Within r²SCAN, LaNi3Ge2 (P6_3/mmc) is found to have a density of 7.88 g/cm³, an energy above competing phases of 11 meV/atom, a cohesive energy of 4.85 eV/atom and a states at Fermi level of 0.58 per eV per atom.

CaCd2Se3 (Imm2) was studied in Boltzmann equation in r²SCAN+rVV10, where its share of the lattice thermal conductivity that is tunnelling between modes at 300 K by the Boltzmann equation in r2SCAN equals 4.46 %, its ratio of the best direction's lattice thermal conductivity to the worst's at 300 K by the Boltzmann equation in r2SCAN equals 1.76, its lattice thermal conductivity in its worst direction at 300 K by the Boltzmann equation in r2SCAN equals 1.67 W/(m K), its mean width of the phonons, as a share of their frequency, at 300 K by the Boltzmann equation in r2SCAN equals 2.82 % and its mean lattice thermal conductivity at 300 K by the Boltzmann equation in r2SCAN equals 2.15 W/(m K).

Within GGA-PBEsol, Sr2ZnAl7 (P4mm) is found to have a phonon-limited resistivity at 300 K along the best direction of 12.08 μΩ cm, a ratio of the highest to the lowest resistivity by direction of 5.99, a phonon-limited resistivity at 77 K by Ziman's formula of 2.39 μΩ cm, a rise of the phonon-limited resistivity with temperature at 300 K of 0.374 % per K, a Drude lifetime of the electrons at 300 K of 16.7 fs and a plasma energy in PBEsol of 4.19 eV.

Within r²SCAN+rVV10, Sr4Al6O13 (I-43m) is found to have a volume of 16.1 Å³ per atom.

gadolinium oxyselenide (Gd2O2Se) (P-3m1) was studied in HSE, where its theoretical least direct gap equals 3.36 eV. Experimentally, Gd2O2Se (P-3m1) has an optical gap of 3.6 eV (roughly, at an unstated temperature, on a powder).

Within r²SCAN, erbium tantalate (ErTaO4) (C2/c) is found to have a density of 9.54 g/cm³ and an energy above competing phases of -66 meV/atom.

Gd6WO12 (R-3) was studied in r²SCAN, where its theoretical band gap equals 3.26 eV.

Zr2TaC3 (C2/m) was studied in r²SCAN, where its magnetic moment equals 0.00 μB per atom.

Co2AlSi2 (P-3m1) was studied in r²SCAN, where its magnetic moment equals 0.00 μB per atom.

Within r²SCAN, Pd2Al13 (P-1) is found to have a density of 4.02 g/cm³, an energy above competing phases of 56 meV/atom, a cohesive energy of 3.87 eV/atom and a states at Fermi level of 0.33 per eV per atom.

Within at 0 K, r²SCAN+rVV10, Cd2ZnSe3 (Cc) is found to have a largest clamped Pockels coefficient r of 3.91 pm/V, a clamped n³r in the best direction of 65.3 pm/V and a largest clamped n³r over the permittivity along the field of 6.64 pm/V.

Within r²SCAN, Cs2SiAs2 (Ibam) is found to have a lattice thermal conductivity along a at 300 K by the Boltzmann equation in r2SCAN of 0.55 W/(m K), a lattice thermal conductivity along b at 300 K by the Boltzmann equation in r2SCAN of 0.40 W/(m K), a lattice thermal conductivity along c at 300 K by the Boltzmann equation in r2SCAN of 2.18 W/(m K), a free path beyond which half of the heat is carried at 300 K by the Boltzmann equation in r2SCAN of 10.2 nm, a mean lattice thermal conductivity with one isotope of each element at 300 K by the Boltzmann equation in r2SCAN of 1.05 W/(m K) and a share of the heat-carrying phonons' scattering that is by four-phonon collisions at 300 K by the Boltzmann equation in r2SCAN of 9.1 %.

Within derived from AMSET without the carriers' screening of phonons (r²SCAN's bands fitted to HSE06's, with spin-orbit coupling), and from the phonons' Boltzmann equation (r²SCAN+rVV10), antifluorite beryllium carbide is found to have a peak figure of merit with electrons at 300 K for the calculated lattice of 0.0094.

Within perturbation theory (r²SCAN), InGeO3 (P-31m) is found to have an electronic permittivity, as AMSET was given it of 3.8.

YGa3N4 (Cm) was studied in r²SCAN, where its lattice thermal conductivity in its best direction at 300 K by the Boltzmann equation in r2SCAN equals 35.36 W/(m K).

Within r²SCAN, Y2Cu17 (R-3m) is found to have a density of 8.20 g/cm³, an energy above competing phases of 9 meV/atom, a cohesive energy of 4.03 eV/atom and a states at Fermi level of 0.44 per eV per atom.

Within r²SCAN+U, NaCaMnO4 (Cmcm) is found to have a shear modulus of 35 GPa and a Young's modulus of 92 GPa.

La3RhSn (Pnma) was studied in r²SCAN, where its shear modulus equals 11 GPa and its Young's modulus equals 32 GPa.

Mg2Cu (Fddd) was studied in anisotropic Eliashberg theory in r²SCAN, where its superconducting temperature by anisotropic Eliashberg theory in r2SCAN, with any correction for spin-orbit coupling equals 0.0 K.

SrAs2P (C2/m) was studied in r²SCAN+rVV10, where its formation energy equals -0.75 eV per atom.

Within r²SCAN, ordered In0.5Al0.5N (P3m1) is found to have a lattice thermal conductivity along a at 300 K by the Boltzmann equation in r2SCAN of 98.77 W/(m K), a lattice thermal conductivity along b at 300 K by the Boltzmann equation in r2SCAN of 98.77 W/(m K), a lattice thermal conductivity along c at 300 K by the Boltzmann equation in r2SCAN of 68.02 W/(m K), a free path beyond which half of the heat is carried at 300 K by the Boltzmann equation in r2SCAN of 233.4 nm, a mean lattice thermal conductivity with one isotope of each element at 300 K by the Boltzmann equation in r2SCAN of 89.37 W/(m K) and a share of the heat-carrying phonons' scattering that is by four-phonon collisions at 300 K by the Boltzmann equation in r2SCAN of 5.0 %.

Within Boltzmann equation in r²SCAN, zinc telluride (ZnTe) (F-43m) is found to have a share of the lattice thermal conductivity that is tunnelling between modes at 300 K by the Boltzmann equation in r2SCAN of 0.65 %, a ratio of the best direction's lattice thermal conductivity to the worst's at 300 K by the Boltzmann equation in r2SCAN of 1.00, a lattice thermal conductivity in its worst direction at 300 K by the Boltzmann equation in r2SCAN of 18.97 W/(m K), a mean width of the phonons, as a share of their frequency, in r2SCAN at 300 K of 1.0 % and a mean lattice thermal conductivity at 300 K by the Boltzmann equation in r2SCAN of 18.97 W/(m K). As measured, it has a thermal conductivity of 0.18 W/(cm K) (300 K, lattice part).

Ca4Ta2O9 (P-3c1) was studied in harmonic phonons in HSE06 (as a correction to r²SCAN's), where its root-mean-square displacement of O along one axis at 298 K by HSE06 equals 0.083 Å and its mean frequency of O's phonons by HSE06 equals 434 cm⁻¹.

orthorhombic SrNbO3 was studied in r²SCAN, where its least plasma energy over polarisations equals 4.63 eV, its ratio of the second-greatest to the greatest of the three principal plasma energies equals 1, its share of sunlight that a flat surface absorbs equals 36 %, its transmittance of daylight through a film 10 nm thick equals 97 %, its plasmonic quality −ε1/ε2 at 633 nm equals 3.63 and its reflectance at 633 nm equals 77 %.